Computed values

PET-OMat-S (machine-learned potential) gives rhombohedral magnesium zirconate [R-3] a mean phonon thermal conductivity κph at a temperature of 300 K of 7.177 W/m-K, a phonon thermal conductivity perpendicular to the c-axis at 300 K of 6.992 W/m-K, a lattice thermal conductivity parallel to c (300 K) of 7.546 W/m-K and an average lattice thermal conductivity of the isotopically pure crystal at 300 K of 7.279 W/m-K.

DFT (PBEsol) gives hexagonal Li5Mg [P-62m] (constrained to the MgSn5 lattice) (remark: without LO-TO splitting) a highest Γ-point phonon frequency of 228 cm^-1.

DFT (r2SCAN) predicts that orthorhombic Zn3BeS2Se2 [Cmm2] has a hole effective mass (harmonic mean over directions) of 0.443 mₑ.

r2SCAN+D3(BJ) predicts that monoclinic PtSnHf2Se8 [P2/m] (-2.4% strain applied along the [100] axis) (remark: without LO-TO splitting) has a highest Γ-point phonon frequency of 251 cm^-1.

DFT (PBEsol) predicts that BaCa4Te5 [C2/m] (-3% biaxial strain in the (001) plane) has a lowest optical-branch frequency at the BZ center (negative for an imaginary mode) of 56.20 cm^-1, a direction-averaged optical dielectric constant of 7.048 and an isotropically averaged refractive index n(λ → ∞) of 2.655.

PET-OMAD-S (machine-learned potential) gives rhombohedral ordered YSc0.5In0.5N2 [R3m] (remark: without LO-TO splitting) a highest Γ-point phonon frequency of 598 cm^-1.

hybrid DFT (HSE06) gives MgLa2SiO6 [I4/m] (+1.2% biaxial strain in the (001) plane) a calculated smallest direct gap of 5.186 eV, a total energy per atom referenced to zero strain of 3.232 meV/atom and an average in-plane normal stress (+ tensile, − compressive) of 4.117 GPa.

DFT (PBEsol) gives tetragonal Al2GeS [I-42d] an electron band mass of 0.31 mₑ.

AK13 predicts that trigonal InBaSb [P3m1] (remark: doubtful) has an electron band mass of 0.22 mₑ.

BEEF-vdW predicts that monoclinic Ta6O [C2/m] (+2.4% (001) biaxial strain) has a density of states N(E) averaged over approximately EF ± 0.2 eV of 0.533 states/eV per atom, a total energy per atom referenced to zero strain of 17.83 meV/atom and an average in-plane normal stress (+ tensile, − compressive) of 7.105 GPa.

r2SCAN+rVV10 predicts that WOCl3 [Cmcm] has a density of states N(E) averaged over approximately EF ± 0.4 eV of 0.576 states/eV per atom and a max. Γ phonon freq. (computed cell) of 753.8 cm^-1.

DFT (r2SCAN) predicts that orthorhombic InAlMgSe4 [Imma] has an average distance from In to its 6 nearest neighbors of 2.732 Å.

hybrid DFT (HSE06) predicts that trigonal CdBaO2 [P3_121] has a calculated bandgap of 2.98 eV.

DFT (r2SCAN) predicts that MgSnAs2 [Pna21] has a formation energy of -0.41 eV atom⁻¹.

MS2 predicts that ScBiAl2O6 [R3] (remark: doubtful: it includes the strain energy of another functional's geometry) has an alloy formation enthalpy from the R3c parent compounds BiAlO3 and ScAlO3 of 40.40 meV/atom.

DFT (r2SCAN) gives Be2Mg2Se3Te [R3m] (-1% uniaxial strain along [1-100]) a cell volume per atom of 23.0 A^3/atom.

hybrid DFT (HSE06) predicts that β-silicon nitride (sheared by +2.25% between the [0001] and [11-20] axes) has a lowest optical-branch frequency at the BZ center (negative for an imaginary mode) of 182.9 cm^-1.

DFT (LDA) predicts that tetragonal NbV [P4/nmm] has a cell volume per atom of 15.0 A^3/atom.

HISS predicts that stannite SnCoAg2S4 (-0.8% (100) biaxial strain) has a cell volume per atom of 22.8 A^3/atom.

HSE06+D3(BJ) predicts that monoclinic Sn2ZrS4Se2 [Cm] ((010) biaxial strain, ε∥ = +1.5%, ε⊥ = 0) has a calculated smallest direct gap of 1.618 eV, a total energy per atom referenced to zero strain of 2.893 meV/atom and an average in-plane normal stress (+ tensile, − compressive) of 1.294 GPa.

HISS predicts that rhombohedral Zn2AgBa [R3m] has a cell volume per atom of 26.6 A^3/atom.

DFT (PBEsol) gives tetragonal Ga3MgBa [I-4m2] a cell volume per atom of 23.0 A^3/atom.

Tersoff (force field) gives germanium (P = 3 GPa) a cell volume per atom of 21.8 A^3/atom. Measurements on Ge (Fd-3m) at ambient pressure find a volume of 22.63 Å³/atom (diffraction).

DFT (r2SCAN) predicts that orthorhombic CsBrF2 [Pnnm] (+1% (010) biaxial strain) has a calculated smallest direct gap of 4.022 eV.